First-principles data

When rhombohedral Sr$_{2}$NCl in R$\bar{3}$m, #166 (-3% biaxial strain parallel to (0001)) is calculated with HSE06@PBE, the theoretical band gap is 3.07 eV.
When tetragonal La$_{2}$BiAlO$_{6}$ in P4/mmm, #123 is calculated with DFT-PBEsol (remark: doubtful), the electronic density of states near the Fermi level (within about 0.2 eV) is 0.315 states/eV per atom.
In experiments on BiScO3 (C2), the volume is 13.73 Å³/atom (diffraction). We ran SevenNet-0 (machine-learned potential) on rhombohedral BiScO$_{3}$ in R3c, #161 and found that its volume is 14.1 Å³/atom.
When TaSiC2 in P3m1 is calculated with PET-OMAD-S (machine-learned potential), the incompressibility is 207 GPa.
We ran DFT-r2SCAN on tetragonal LaCu$_{2}$Sn$_{2}$ in P4/nmm, #129 (under uniaxial strain of +1.5% in the [001] direction) and found that its average strain perpendicular to the loading direction is -0.520 %.
Experimentally, unstrained ZrO2 (P21/c) has a volume of 11.72 Å³/atom (diffraction). We ran DFT-PBEsol on monoclinic ZrO$_{2}$ (under uniaxial strain of +1% in the [001] direction) and found that its volume is 11.7 Å³/atom.
When TaVS5 in Pmm2 is calculated with PET-MAD-S 1.6 (machine-learned potential), the volume is 27.7 Å³/atom.
In the lab, HfFe2 (Fd-3m) shows a net moment of 1.12 μB/atom (at 4.2 K). We ran DFT-r2SCAN on HfFe2 in Fd-3m and found that its total magnetic moment per atom is 1.24 μ_B/atom.
When monoclinic Li$_{4}$ClI$_{3}$ in Cm, #8 (pressure: 0.5 GPa) is calculated with HSE06@PBE, the theoretical direct band gap is 5.157 eV.
Experimentally, unstrained Hf3N4 (I-43d) has a = 6.702 Å (powder). Experimentally, unstrained Hf3N4 (cubic (c-Hf3N4), I-43d) has a density of 13.06 g/cm³. We ran DFT-PBE on c-Hf$_{3}$N$_{4}$ (-1% biaxial strain parallel to (111)) and found that its length of lattice vector a is 6.683 Å, its volumetric mass density is 13.16 g/cc, its mean NN distance is 2.201 Å, its shortest N–neighbor distance in the first coordination shell is 2.200 Å, its longest N–neighbour distance in the first coordination sphere is 2.602 Å and its out-of-plane strain normal to (111) is 0.757 %.
When HfGeO4 in Cmmm is calculated with DFT-PBE, the electron effective mass is 0.35 m_e.
When monoclinic TaPtSe$_{4}$ in P2/m, #10 (at the lattice parameters of TiPtSe$_{4}$) is calculated with rVV10, the electronic density of states near the Fermi level (within about 0.2 eV) is 0.590 states/eV per atom.
Experiment gives Si (Fd-3m) a transverse speed of sound of 5.33 km/s. Experiment gives Si (diamond, Fd-3m) a Debye temperature of 658 K. We ran MACE-MPA-0 (machine-learned potential) on R8 Si in R-3 (remark: doubtful: this method may have relaxed the cell to another structure than the given one) and found that its transverse wave speed c$_{T}$ in a polycrystalline solid is 4.439 km s⁻¹ and its Debye temperature from elastic wave velocities is 552.6 K.
When tetragonal MgPbF$_{6}$ in P4/mmm, #123 (pressure: 4.5 GPa) is calculated with DFT-r2SCAN, the volume change is -5.848 %.
As measured, Ti (P63/mmc) has a volume of 17.64 Å³/atom (diffraction). When α-Ti in P63/mmc is calculated with MACE-MPA-0 (machine-learned potential), the volume is 17.3 Å³/atom.
We ran PET-OMat-S (machine-learned potential) on CdHgS2 in P-4m2 and found that its formation enthalpy is -0.38 eV/atom.
We ran PET-OMAD-S (machine-learned potential) on cubic BaTiO3 in Pm-3m (-1.2% uniaxial strain along [111]) and found that its total energy per atom referenced to zero strain is 1.698 meV/atom and its σ$_{uniaxial}$ (tensile > 0) is -3.662 GPa.
When TaNb4VN6 in P4/mmm (at 2.5 GPa) is calculated with DFT-PBEsol, the total magnetic moment per atom is 0.06 μ_B/atom.
We ran r²SCAN+rVV10 on orthorhombic Zr$_{4}$CN$_{3}$ in Pmmm, #47 (remark: doubtful: it includes the strain energy of another functional's geometry) and found that its formation enthalpy is -1.85 eV/atom.
We ran DFT-PBEsol on orthorhombic Ti$_{3}$MoN$_{4}$ in Cmmm, #65 and found that its formation enthalpy is -1.54 eV/atom.
As measured, unstrained PdMnSb (C1b, F-43m) has a saturation moment per atom of 1.32 μB. When PdMnSb in F-43m (on the lattice of NiMnSb) is calculated with DFT-PBEsol, the total magnetic moment per atom is 1.33 μ_B/atom.
We ran DFT-PBEsol on monoclinic SnSSe in Cc, #9 (under uniaxial strain of +1.6% in the [010] direction) (remark: doubtful) and found that its hole conductivity effective mass (directional harmonic mean) is 0.451 m_e.
We ran DFT-r2SCAN on monoclinic CuAl$_{7}$ in C2/m, #12 and found that its length of lattice vector a is 9.651 Å, its lattice constant b is 5.587 Å, its lattice constant c is 4.798 Å, its volumetric mass density is 3.435 g/cc, its mean NN distance is 2.745 Å and its lattice parameter β (conventional cell) is 109.4 degrees.
In the lab, unstrained In2O3 (cubic, Ia-3) shows a density of 7.12 g/cm³. When monoclinic In$_{2}$O$_{3}$ in C2/m, #12 (under uniaxial strain of +1% in the [001] direction) is calculated with DFT-PBEsol, the length of lattice vector a is 12.06 Å, the lattice constant b is 3.304 Å, the lattice constant c is 6.933 Å, the volumetric mass density is 6.952 g/cc, the mean NN distance is 2.094 Å and the shortest In–neighbor distance in the first coordination shell is 2.059 Å.